Computed values

Q: What does rev-vdW-DF2 give for Rh4TiAl5 [P4/mmm] (on the lattice of Rh4CuAl5)?
A: The density of states within about 0.2 eV of the Fermi energy is 0.307 states/eV per atom.

Task: estimate the hybrid DFT (HSE06) result for Pt3Au2 [R-3m].
Answer: density of states within about 0.2 eV of the Fermi energy 0.701 states/eV per atom

Q: What does DFT (r2SCAN) give for Ba2FeAg [R3m] (at the lattice parameters of Ba2FeLi)?
A: The magnetic moment is 0.0 μ_B/atom.

Task: estimate the DFT (r2SCAN) result for Mg3CdTeS3 [R3m] (+1% strain applied along the [11-20] axis).
Answer: εs 7

When RuP (Pnma) is measured, the density is 8.194 g/cm³ (x-ray) and a = 5.524, c = 6.128 Å (orthorhombic Pnma, 300 K, powder XRD, on the paper's own axes).
Task: estimate the DFT (r2SCAN) result for RuP [Pnma].
Answer: crystallographic density Dx 8.150 g cm⁻³, average nearest-neighbor distance 2.330 Å, lattice constant a 5.519 Å, length of lattice vector b 3.173 Å, c-axis lattice parameter 6.145 Å and mean Ru-site bond distance (CN = 10) 2.618 Å

Q: What does hybrid DFT (HSE06) give for In3AlP4 [R3m]?
A: The volume is 24 Å3/atom.

Task: estimate the vdW-DF3-opt2 result for NiAs-type SnCu.
Answer: density of states within about 0.2 eV of the Fermi energy 0.319 states/eV per atom and ⟨vF⟩ 11.24 10⁵ m/s

Q: What does DFT (PBEsol) give for Ga2SnTe4 [C2/m]?
A: The crystallographic density Dx is 6.314 g cm⁻³, the average nearest-neighbor distance is 2.785 Å, the lattice constant a is 14.69 Å, the length of lattice vector b is 4.227 Å, the c-axis lattice parameter is 6.957 Å and the conventional unit-cell parameter β is 110.6 degrees.

Q: What does SevenNet-0+D3(BJ) (machine-learned potential) give for TiAs2O6H2 [P-3]?
A: The B0 is 17 GPa.

Task: estimate the HSE06+D3 result for Y2Se3 [R-3m] (at the lattice parameters of Sc2Se3).
Answer: average nearest-neighbor distance 2.724 Å and mean Y-site bond distance (CN = 6) 2.796 Å

Q: What does DFT (r2SCAN) give for Ba3B2Ti3O12 [P-62m] ((0001) plane strained biaxially by -0.8%)?
A: The lowest optical phonon frequency at Γ (imaginary shown as negative) is -189.3 cm^-1, the average ε∞ is 4.609, the zero-frequency electronic refractive index (directional average) is 2.147 and the refractive index difference ne − no is 0.178.

Task: estimate the DFT-LDA result for Zr3Ti6CN2 [C2/m].
Answer: volume 15 Å3/atom